ScCo₄Al₈ (I4/mmm)
functional: PBEsol
mean atomic volume: 14 A^3/atom

LiFeC₂O₆ (R32)
functional: PBE
mean atomic volume: 10 A^3/atom

LiAg₂ (P2/m)
functional: LDA
remark: without LO-TO splitting
highest optical phonon frequency at Γ: 380 cm⁻¹

La₄Al₃FeO₁₂ (Im-3m)
functional: PBEsol
highest spin moment of any atom: 3.915 μB

RuCoAl2 (P4/mmm), at 9 GPa
functional: PBEsol
remark: without LO-TO splitting
highest optical phonon frequency at Γ: 414 cm⁻¹

GaSe, sheet
functional: r2SCAN
E_vac − E_VBM: 6.1 eV

ZrRuN2 (P-3m1)
functional: SevenNet-l3i5 (machine-learned potential)
mean atomic volume: 12 A^3/atom

Rb₂VWO₆ (P4/mmm)
functional: r2SCAN
highest spin moment of any atom: 1.170 μB

NaMn₆TlO₁₂ (P2)
functional: PBE+U
a: 5.148 Å
lattice parameter b: 8.871 Å
length of lattice vector c: 6.492 Å
interaxial angle β in the conventional cell: 103.9 deg

TiN, +1.5% (001) biaxial strain
functional: PET-OMat-S (machine-learned potential)
strain energy per atom: 7.685 meV per atom
average in-plane stress (σxx + σyy)/2 (tensile > 0): 8.179 GPa

BC8 Si
functional: LDA
vt (polycrystal): 5.039 km/s
Debye characteristic temperature from elastic data: 636.8 K
experiment: Debye temperature 517 K (polycrystal, calorimetric, low-temperature heat capacity); Si (Fd-3m): transverse speed of sound 5.32 km/s (298 K, quasi-isotropic)

ordered Hf₀.₅Ti₀.₅WO₄ (Cmm2), -0.75% (001) biaxial strain
functional: PBE
mean density of states in a window of roughly ±0.4 eV centred on EF: 0.469 states/eV per atom
strain energy per atom: 1.482 meV per atom
average in-plane stress (σxx + σyy)/2 (tensile > 0): -2.407 GPa

NaCaVF₆ (P-31c)
functional: PBE+U
a: 5.538 Å
length of lattice vector c: 9.642 Å

NiGe₂ (Cmce)
functional: r2SCAN
mean density of states in a window of roughly ±0.4 eV centred on EF: 0.353 states/eV per atom

zinc-blende GaN (F-43m), at 4 GPa
functional: PBEsol
static k value: 10
experiment: GaN (zincblende, F-43m) at ambient pressure: static permittivity 9.3

Mg₂ScTaO₆ (Pmm2)
functional: LDA
remark: doubtful: it relaxed to a cell whose proportions differ from the given one's by over 8%
calculated energy gap: 2.1 eV

CdSnSe₂ (P-6m2), with the lattice vectors of CdSnS₂
functional: rVV10
mean density of states in a window of roughly ±0.2 eV centred on EF: 0.418 states/eV per atom

MgSnGe₂O₄ (I4mm), at a pressure of 1 GPa
functional: rev-vdW-DF2
dilatation ΔV/V: -1.964 %

Al₃NPSb (P3m1), -1.5% uniaxial deformation along [11-20]
functional: PBEsol
a: 3.673 Å
length of lattice vector c: 9.737 Å
mass density: 3.651 g cm⁻³
mean nearest-neighbour (NN) spacing: 2.171 Å
minimum first-shell coordination distance d_min of Al: 1.863 Å
maximum first-shell bond length around aluminum: 2.378 Å

Zn₂PBr, sheet, +1.5% uniaxial strain along the shortest lattice vector, other dimensions fixed
functional: revPBE+SOC
remark: doubtful
E_vac − E_VBM: 4.1 eV

VMo₃C₂ (Pc), +2% (001) biaxial strain
functional: PET-OMAD-S (machine-learned potential)
mean atomic volume: 12 A^3/atom

TaWMo₂ (P2/m), -1% (001) biaxial strain
functional: revPBE
mean density of states in a window of roughly ±0.2 eV centred on EF: 0.419 states/eV per atom
avg. Fermi velocity vF: 7.299 10⁵ m/s
strain energy per atom: 4.408 meV per atom
average in-plane stress (σxx + σyy)/2 (tensile > 0): -4.386 GPa

ordered Sn₀.₂₅Ge₀.₂₅Si₀.₅O₂ (Cmmm), +0.8% (001) biaxial strain
functional: PBE
mean atomic volume: 10 A^3/atom

Ta2W3 (C2/m)
functional: PW91
mean density of states in a window of roughly ±0.2 eV centred on EF: 0.500 states/eV per atom